DFT results

Cu4Rh3(110) surface (I4/mmm), 9.4 Å film
functional: r2SCAN
average DOS within approximately ±0.2 eV of the Fermi level: 1.251 states/eV per atom

Rb2LiTiCl6 (P-3m1)
functional: MACE-MPA-0 (machine-learned potential)
average volume per atom: 27.9 A^3/atom

ZrCrCN (R3m), V_N (q = 0), 28-atom cell
functional: r2SCAN
remark: not the ground state
average nearest-neighbor outward relaxation at the defect site: 0.060 Å
maximum change in position of a host atom: 0.073 Å

NiWO4 (P2/c)
functional: vdW-DF
calculated largest spacing between adjacent energy levels near the Fermi level: 0.473 eV
calculated energy separation between the highest filled and lowest empty states: 0.473 eV
observed: band gap = 2.97 eV (wolframite)

FeSr2O3 (Immm)
functional: PBEsol+DMFT
calculated VBM–CBM gap: 2.02 eV

Co2Sc5Te (Fmmm)
functional: r2SCAN
a-axis lattice constant: 9.665 Å
lattice constant b: 9.668 Å
unit cell dimension c: 13.60 Å

Ge3SSeTe (P1), Li_i (q = 0), 36-atom cell, from the pure elements
functional: PET-OMAD-S (machine-learned potential)
defect formation energy: -0.82 eV

AlZn3Pt4Sr2 (P-4m2), V_Zn (q = 0) (4-fold site), 40-atom cell, from the pure elements
functional: PBEsol
defect formation energy: 1.62 eV

Mg2IrZn2 (C2/c)
functional: r²SCAN+rVV10
average DOS within approximately ±0.4 eV of the Fermi level: 0.321 states/eV per atom

Hf4C2SbTe (P-6m2), Si substituting for Sb, 1 in 4
functional: HSE06
ΔE_sub: 0.48 eV

Zn2IrSr(10-10) surface (R-3m), 9.9 Å film
functional: LDA
work function φ: 2.67 eV

hexagonal Gd2O2S
functional: HSE06
calculated largest spacing between adjacent energy levels near the Fermi level: 4.141 eV
calculated energy separation between the highest filled and lowest empty states: 4.141 eV
largest on-site spin moment: 6.847 μB
observed: optical gap = 4.6 eV (roughly, at an unstated temperature), ordered moment = 6.78 μB (powder, for Gd, 1.8 K, magnetisation plateau above 12 T)

GaCa3O (Pm-3m), Ge_Ga, 1 in 8
functional: SevenNet-l3i5 (machine-learned potential)
ΔE_sub: -0.77 eV

IrNaRb2Cl6(11-20) surface (P-3m1), 14.0 Å film
functional: PET-OMAD-S+D3(BJ) (machine-learned potential)
surface formation energy: 0.32 J/m²

NbTi2CN2(110) surface (I4mm), 6.4 Å film
functional: r2SCAN
nearest-neighbor distance averaged over all atoms: 2.072 Å
distance between the top and bottom atomic planes of the slab: 4.532 Å
shortest nearest-neighbor distance: 2.001 Å

Ga2AlSb3 (P63mc), (10-10) surface, 3.7 Å film
functional: TM
valence band maximum below the vacuum level: 5.08 eV